At the r2SCAN0 level, K$_3$Nb$_2$AsSe$_{11}$ (Cc) (using the r2SCAN-rVV10 relaxed structure) shows a calculated band gap of 2.76 eV.
According to HLE17, orthorhombic tantalum(V) nitride (based on the r2SCAN crystal structure) has a calculated band gap of 1.34 eV.
At the r2SCAN0 level, zinc phosphorus trisulfide (C2/m) shows a calculated band gap of 4.20 eV. As measured, Zn2P2S6 (C2/m) has an optical gap of 3.3 eV (taking the gap as direct, at room temperature, from a Tauc plot of absorption, on a single crystal).
According to G₀W₀@r2SCAN, CdSc$_2$S$_4$ thiospinel (based on the r2SCAN crystal structure) has a calculated band gap of 2.56 eV. In the lab, it shows a band gap of 2.3 eV (spinel).